crystal & space group & experiment & theory & result \\
\hline
Na5Fe3F14 & P21/c & - & r2SCAN+U & average Bader volume per Na atom 8.7 Å3; average Bader volume per Fe atom 7.1 Å3; average Bader volume per F atom 15.3 Å3 \\
monoclinic Fr$_2$Fe$_2$Cl$_7$ & Cm & - & r2SCAN+U+rVV10 & mean Bader charge on francium atoms 0.90 e; mean Bader charge on iron atoms 1.44 e; mean Bader charge on chlorine atoms -0.67 e \\
tetragonal Fe$_3$Se$_4$ & I4$_1$ & Fe3Se4 (C2/m): formation enthalpy = -235 kJ/mol (give or take 0.044, at 298 K) & r2SCAN meta-GGA & enthalpy of formation -0.30 eV/atom \\
triclinic C$_{15}$H$_{13}$Br$_2$ClN$_2$O$_3$ & P$\bar{1}$ & - & r2SCAN+rVV10 & volume per atom 11.0 Å³ per atom \\
ZrSiAs2 & Pm & - & r2SCAN meta-GGA & Im ε$_{inter}$ at ħω = 0.5 eV 21; Im ε$_{inter}$ at ħω = 0.75 eV 19; Im ε$_{inter}$ at ħω = 1 eV 18; Im ε$_{inter}$ at ħω = 1.25 eV 19; Im ε$_{inter}$ at ħω = 1.5 eV 18; Im ε$_{inter}$ at ħω = 2 eV 17 \\
hexagonal HfZrCu$_2$Ga$_2$ & P$\bar{6}$m2 & - & r2SCAN meta-GGA & Hf 5d orbital occupancy per atom 3.1; occupied Hf 5d band centre relative to E$_F$ -2.42 eV; Zr 4d orbital occupancy per atom 3.1; occupied Zr 4d band centre relative to E$_F$ -2.05 eV; Cu 3d orbital occupancy per atom 9.6; occupied Cu 3d band centre relative to E$_F$ -3.59 eV \\
hexagonal Y$_2$NiP$_2$ & P6$_3$/mmc & - & r2SCAN meta-GGA & volume per atom 19.1 Å³ per atom \\
CaNi2Si & R-3m & - & r2SCAN meta-GGA & bulk elastic modulus 91 GPa \\
tetragonal Mg$_3$Au$_{13}$ & P4mm & - & r2SCAN meta-GGA & R at λ = 450 nm 50 %; R at λ = 550 nm 65 %; R at λ = 633 nm 83 %; R at λ = 650 nm 85 % \\
rhombohedral K$_2$Np(BO$_3$)$_2$ & R$\bar{3}$m & - & r2SCAN meta-GGA & effective mass of electrons in the (001) plane 12 m_e \\
monoclinic K$_2$NaCo(CN)$_6$ & P2$_1$/c & - & r2SCAN meta-GGA & convex hull distance ΔE$_{hull}$ 61 meV atom⁻¹; cohesive energy 5.34 eV/atom; density 1.95 g cm⁻³ \\
tetragonal NH$_4$AlF$_4$ & P4$_2$/mbc & - & r2SCAN meta-GGA & r2SCAN band gap without spin-orbit coupling 7.98 eV \\